TiC5H5Cl3 (P21/m): theory against experiment

Formation energy: calculated: r²SCAN+rVV10 -0.575 eV/atom | expt.: -609.9 kJ/mol, or -0.4515 eV/atom (formation enthalpy, quoted from the NIST WebBook)
Volume: calculated: r²SCAN+D3(BJ) 14.07 Å³/atom; PET-OMat-S+D3(BJ) (machine-learned potential) 14.09 Å³/atom; rVV10 13.94 Å³/atom; HSE06+D3(BJ) 13.98 Å³/atom; r²SCAN+rVV10 13.89 Å³/atom | expt.: 14.71 Å³/atom (296 K, diffraction)